Calculated properties

| Crystal | Symmetry | Theory | Remark | Result | experiment |
|---|---|---|---|---|---|
| InAlGaP₃ | Cc | hybrid DFT (HSE06) | doubtful: it includes the strain energy of another functional's geometry | energy of mixing ΔE_mix (reference states: InAl₂P₃ and InGa₂P₃, both in space group Cc) 1.115 meV/atom | - |
| Ta₂Nb₂Pt | Cm | PET-OMat-S (machine-learned potential) | - | V/N 17.7 Å3/atom | - |
| Re2GaC | R3m | SevenNet-0 (machine-learned potential) | doubtful: it relaxed to a cell whose proportions differ from the given one's by over 8% | heat of formation 0.09 eV/atom | - |
| BaAu2P4 | I4/mmm | PET-OMat-S (machine-learned potential) | - | V/N 22.3 Å3/atom | BaAu2P4 (Fddd): volume = 22.54 Å³/atom (293 K, diffraction) |